DFT results

* RhCs4O4(010) slab in C2/m, 13.2 Å film: DFT-LDA maximum spin magnetic moment on a single atom 1.373 μ_B
* ScInMn2O6 in R3: WC maximum spin magnetic moment on a single atom 4.118 μ_B
* Na5MoNO4 in Cmcm, C substituting for N, 1 in 4: r2SCAN meta-GGA (remark: doubtful: differences from other cells or methods may come from unequal k-meshes, smearings or other settings) maximum spin magnetic moment on a single atom 0.379 μ_B
* LaTaO4 in Cmc21, Pd substituting for Ta, 25% Pd: DFT-LDA (remark: doubtful: the cells may be in different spin or electronic states, so their differences needn't come from the stated change) maximum spin magnetic moment on a single atom 0.315 μ_B
* MnLi2SiO4 in Pmn2_1: mTASK maximum spin magnetic moment on a single atom 4.621 μ_B
* chalcopyrite-type CuPN2, Mo_P center, 6.25% Mo: HSE06 hybrid DFT (remark: doubtful: differences from other cells or methods may come from unequal k-meshes, smearings or other settings) maximum spin magnetic moment on a single atom 0.562 μ_B
* Ca2MnO3 in P-3m1: r2SCAN meta-GGA maximum spin magnetic moment on a single atom 4.522 μ_B
* Cu2MnRb2Te4, (110) thin film, about 8 Å thick (on the ordered crystal's own axes): DFT-LDA maximum spin magnetic moment on a single atom 3.559 μ_B
* AuSr2Sb in Fm-3m, V_Au⁰ center, 32-atom cell: r2SCAN meta-GGA maximum spin magnetic moment on a single atom 0.051 μ_B
* La2Fe2O3S2 in I4/mmm: HSE06 hybrid DFT maximum spin magnetic moment on a single atom 3.442 μ_B [experiment: ordered moment = 3.3 μB (anti-Sr2MnO2Mn2Sb2 type, tetragonal, for Fe, 1.8 K, neutron powder diffraction)]
* V2NiF12 in P-1: HSE06 hybrid DFT maximum spin magnetic moment on a single atom 1.794 μ_B
* Mn2TiS4 in C2/m, (010) surface, 6.6 Å film: r2SCAN meta-GGA maximum spin magnetic moment on a single atom 4.422 μ_B
* Ni3In in P63/mmc, Ag substituting for Ni, 16.7% Ag: DFT-LDA maximum spin magnetic moment on a single atom 0.000 μ_B
* CoHgC4N4S4 in I-4: TASK maximum spin magnetic moment on a single atom 2.683 μ_B
* W6PCl17 in Imm2, neutral F interstitial, 24-atom cell: HSE06 hybrid DFT (remark: doubtful: the result may have an error that comes from the set-up or the analysis) maximum spin magnetic moment on a single atom 0.787 μ_B
* Fe2Ni7 in P-31m, (0001) surface, 18.1 Å film: HSE06 hybrid DFT maximum spin magnetic moment on a single atom 3.279 μ_B
* NiTa2O6 in P42/mnm, (001) surface, 18.0 Å film: HSEsol maximum spin magnetic moment on a single atom 1.751 μ_B
* CuSO4 in P2_1/m, nanosheet, 2 layers: rVV10 (remark: not the ground state) maximum spin magnetic moment on a single atom 0.600 μ_B
* UOS(100) slab in P4/nmm, 5.6 Å film: DFT (PBEsol) maximum spin magnetic moment on a single atom 1.816 μ_B
* MnCa2Br6 in C2/m, nanosheet, 2 layers: SCAN maximum spin magnetic moment on a single atom 4.529 μ_B
* MoVS3Te in P-6m2: HISS maximum spin magnetic moment on a single atom 1.257 μ_B
* NiBa3N2O in P4/mmm, S_N center, 1 in 8: B3LYP (remark: doubtful) maximum spin magnetic moment on a single atom 1.128 μ_B
* InCrO2 in R-3m: MVS maximum spin magnetic moment on a single atom 2.941 μ_B
* MnCsBr3 in P6_3/mmc: PBEsol+U (remark: not the ground state) maximum spin magnetic moment on a single atom 4.591 μ_B [experiment: ordered moment = 3.5 μB (CsNiCl3 type, for Mn, 4.5 K)]